Simulation summary

We ran r²SCAN on AlHf4N3 (P6_3/mmc) and found that its compression modulus is 205 GPa.
When YCu4Al (Cmmm) is calculated with r²SCAN, the compression modulus is 118 GPa.
We ran r²SCAN on Ag8Se (I4/mmm) and found that its compression modulus is 95 GPa.
We ran r²SCAN on Ta6Mo5Fe (Immm) and found that its compression modulus is 227 GPa.
When Ni2InGe (P2_1/m) is calculated with r2SCAN+rVV10, the compression modulus is 130 GPa.
When ordered In0.5Al0.5N (Pna2_1) is calculated with r²SCAN, the compression modulus is 174 GPa.
We ran r²SCAN on Fe3Si2 (R-3m) and found that its compression modulus is 157 GPa.
When ScMg2Al (F-43m) is calculated with r²SCAN, the compression modulus is 58 GPa.
When Sr2FeAlO6 (Fm-3m) is calculated with r2SCAN+U, the compression modulus is 162 GPa.
When WO(PO4) (P2_1) is calculated with r2SCAN+U+rVV10, the compression modulus is 61 GPa.
We ran r²SCAN on CoAl2 (Fd-3m) and found that its compression modulus is 144 GPa.
When Co3Al2Si3O12 (Ia-3d) is calculated with r2SCAN+U+rVV10, the compression modulus is 192 GPa.
When BaPt2S3 (P41212) is calculated with r²SCAN, the compression modulus is 71 GPa.
We ran r²SCAN on calcium tungstate (CaWO4) (P2/c) and found that its compression modulus is 84 GPa. When CaWO4 (scheelite, I41/a) is measured, the bulk modulus is 74 GPa (powder, ADXRD in diamond-anvil cell).
When CsLiCd3O4 (Cm) is calculated with r²SCAN, the compression modulus is 76 GPa.
When NiRh3 (I4/mmm) is calculated with r²SCAN, the compression modulus is 257 GPa.
When Mn4Co8Ga3Ge (R-3m) is calculated with r²SCAN, the compression modulus is 198 GPa.
We ran r2SCAN+U on ordered W0.5Mo0.5O2 (P2_1/c) and found that its compression modulus is 230 GPa.
We ran r²SCAN on Ba3(BO3)P (P63/mmc) and found that its compression modulus is 49 GPa.
When Y6Ga2N (Fm-3m) is calculated with PBEsol, the compression modulus is 68 GPa.
When Zr3Si2 (P4/mbm) is calculated with r²SCAN, the compression modulus is 137 GPa.
When NiZnAl4 (I4_1/amd) is calculated with r²SCAN, the compression modulus is 102 GPa.
We ran r2SCAN+rVV10 on BaSrSiS4 (P2_1/m) and found that its compression modulus is 39 GPa.
When BaMg2Al2N4 (Cm) is calculated with r²SCAN, the compression modulus is 137 GPa.
We ran r²SCAN on thulium stannate (Tm2Sn2O7) (Fd-3m) and found that its compression modulus is 194 GPa.
We ran r2SCAN+rVV10 on Au2GeSeS2 (Cmc21) and found that its compression modulus is 27 GPa.
When Sc2Se2S (C2/m) is calculated with r²SCAN, the compression modulus is 55 GPa.
We ran r2SCAN+rVV10 on CuC2N2H10Cl4 (P21/c) and found that its compression modulus is 24 GPa.
When CuCd2GaTe4 (I-42m) is calculated with r2SCAN+rVV10, the compression modulus is 49 GPa.
When CsMgI3 (P63/mmc) is calculated with r2SCAN+rVV10, the compression modulus is 15 GPa.
We ran r2SCAN+rVV10 on OsSbS (P2_1/c) and found that its compression modulus is 165 GPa.
When CdZnTeSe (R3m) is calculated with r2SCAN+rVV10, the compression modulus is 53 GPa.